Simulation summary

We ran r2SCAN on OsO4 in C2/c and found that its ΔEf is -1.02 eV/atom. When it is measured, the formation enthalpy is -394.1 kJ/mol.
When hexagonal Ti2Ga in #194 is calculated with revTPSS, the cell volume per atom is 15.7 Å^3/atom. Measurements on it find a volume of 16.15 Å³/atom (diffraction).
We ran HSEsol on tetragonal Sr2CdGe2OS6 in #113 and found that its theoretical Eg (direct) is 3.67 eV. In experiments on Sr2CdGe2OS6 (P-421m), the band gap is 2.95 eV (tetragonal).
We ran PBE0 on B1 yttrium nitride and found that its theoretical bandgap is 1.73 eV. Measurements on it find a band gap of 1.5 eV.
We ran PBEsol on Li2GeO3 in Cmc21 and found that its highest Γ-point phonon frequency including LO-TO splitting is 875 cm^-1.
We ran r2SCAN+D4 on B2 NiAl in Pm-3m and found that its lattice constant a is 2.854 Å. Experiment gives it a = 2.887 Å (B2).
We ran PBE on monoclinic Cs2Hg3I8 in #8 (remark: it relaxed far from the starting structure) and found that its lattice constant a is 7.676 Å, its unit cell dimension b is 22.780 Å, its c is 8.316 Å and its interaxial angle β is 109.74 °.
We ran LDA on cadmium germanium phosphide chalcopyrite (remark: of the electrons alone, at long wavelengths) and found that its index of refraction is 3.60 and its linear birefringence is 0.0474. In the lab, it shows a refractive index of 3.15 (chalcopyrite, at 10600 nm) and a size of the birefringence of 0.0135 (at 2100 nm, optically positive, prism).
When tetragonal bismuth oxyiodide in #129 is calculated with RPBE (remark: it relaxed far from the starting structure), the lattice constant a is 4.072 Å and the c is 11.505 Å. In the lab, BiOI (P4/nmm) shows a = 3.99, c = 9.14 Å (PbFCl type).
We ran revTPSS on cubic Mn3Si (trimanganese silicide) in #225 and found that its net magnetic moment μ is 0.25 μ_B/atom.
When cubic Li2Pd3B in #212 is calculated with optB88-vdW, the cell volume per atom is 13.2 Å^3/atom. As measured, it has a volume of 12.83 Å³/atom (diffraction).
We ran vdW-DF2 on monoclinic K3CdB5O10 in #14 and found that its lattice constant a is 7.656 Å, its unit cell dimension b is 19.392 Å, its c is 8.505 Å and its interaxial angle β is 119.64 °.
When cubic NaH (sodium hydride) in #225 is calculated with AM05, the lattice constant a is 4.842 Å. As measured, it has a = 4.883 Å (cubic rock salt, 300 K, synchrotron powder X-ray diffraction).
We ran HSEsol on NaCrSi2O6 in C2/c and found that its theoretical bandgap is 4.81 eV.
We ran LAK on alpha-silver gallium oxide in #166 and found that its ΔEf is -1.50 eV/atom.
We ran r2SCAN+D3 on tetragonal CsAg5Te3 in #136 and found that its lattice constant a is 14.620 Å and its c is 4.546 Å. Measurements on it find a = 14.67, c = 4.6 Å.